At the MACE-MPA-0 (machine-learned potential) level, Sc6CSb [R-3] (remark: doubtful) shows an incompressibility of 67 GPa.
At the DFT (PBEsol) level, Be2Si2P3As [C2] shows an average electron effective mass of 0.32 m₀.
At the DFT (PBEsol) level, orthorhombic Lu2RhCuGe4 (lutetium rhodium copper germanide) [#38] (-3% uniaxial strain along [010]) shows a volume of 18 Å3/atom.
At the optB86b-vdW level, cubic CuCr4AlSe8 (copper chromium aluminum selenide) [#216] (+2% uniaxial strain along [110]) shows a calculated electronic band gap of 0.0 eV.
According to r²SCAN+rVV10, monoclinic AlB2N3 [#12] (at 1.5 GPa) (remark: doubtful) has a directionally averaged hole effective mass (harmonic mean) of 1.021 m₀.
According to DFT (PBEsol), tetragonal Pt5Ni4Au intermetallic [#123] has a ρ_calc of 17.37 g/cm³, a ⟨dNN⟩ of 2.604 angstrom, a cell parameter a of 2.708 angstrom, a unit-cell parameter c of 18.35 angstrom and an average distance from the Au site to its 12 nearest neighbors of 2.826 angstrom.
According to mBEEF, Ta8Co2AlGa [P422] (-3% biaxial strain in the (001) plane, other dimensions held) has a DOS within ~0.4 eV of EF of 0.743 states/eV per atom.
According to MACE-MPA-0 (machine-learned potential), rhombohedral Ge7S2Se2Te3 [#166] has a Voigt–Reuss–Hill shear modulus of 30.49 GPa, a Hill Young's modulus EH of 77.88 GPa, an elastic constant C11 of 95.83 GPa, an elastic constant C12 of 35.83 GPa, an elastic constant C13 of 45.27 GPa and an elastic constant C33 of 80.06 GPa.
According to TASK, monoclinic W2Mo2NbCrC6 [#8] (-2.4% biaxial strain in the (001) plane) has a DOS within ~0.4 eV of EF of 0.304 states/eV per atom.
At the DFT (PBEsol) level, tetragonal Ni2AuZn intermetallic [#139] (-2.25% biaxial strain in the (001) plane) shows a calculated electronic band gap of 0.0 eV.
At the PBEsol+SOC level, CsCl-type FeAl shows a DOS within ~0.2 eV of EF of 1.129 states/eV per atom, a largest on-site spin moment of 0.695 Bohr magnetons, a largest single-atom μ_orb (magnitude) of 0.043 Bohr magnetons and a structural energy difference relative to the Pnma form of -94.48 meV atom⁻¹. Experiment gives it an ordered moment of 0 μB (for Fe).
At the DFT (r2SCAN) level, HfNb3N2 [P4mm] (on the lattice of HfW3N2) shows a DOS within ~0.2 eV of EF of 0.596 states/eV per atom, a Voigt–Reuss–Hill shear modulus of 123.5 GPa, a Hill Young's modulus EH of 327.4 GPa, an elastic constant C11 of 487.8 GPa, an elastic constant C12 of 224.1 GPa and an elastic constant C13 of 228.2 GPa.
At the r²SCAN+SOC level, Lu8O8H7F [R3m] (at 10 GPa) shows a directionally averaged hole effective mass (harmonic mean) of 1.303 m₀.
At the MS-B86bl level, trigonal Cr2PdS6 (chromium palladium sulfide) [#162] (at 2 GPa) shows a net magnetic moment μ of 0.5 μB/atom.
According to DFT (r2SCAN), hexagonal SrAg4Zn intermetallic [#187] (+1% biaxial strain in the (0001) plane) has a lattice strain perpendicular to the (0001) planes of -0.734 %.
According to DFT (PBEsol), Cd2Zn2SeTe3 [P-4m2] has a lowest zone-centre optic mode frequency (negative when imaginary) of 27.45 cm-1, an energy at which optical absorption first reaches 10 per micrometre of 2.030 eV, a 589 nm reflectivity of 31.88 %, a real part of the complex refractive index at 589 nm of 3.501, an optical extinction coefficient at a wavelength of 589 nm of 0.548 and a real part of the complex refractive index at 193 nm of 1.431.